Crystal  Symmetry  Case  experiment  Method  Result
Sn4SeSTe2  P2/m  -  -  MACE-MPA-0 (machine-learned potential)  enthalpy of formation -0.36 eV/atom
Ga3AlO6  Cm  +1.5% uniaxial strain along [001]  Al0.5Ga1.5O3 (alloy, monoclinic beta, C2/m): band gap 5.15 eV (film, XPS energy loss onset)  HSE06@PBE  calculated E_g 4.12 eV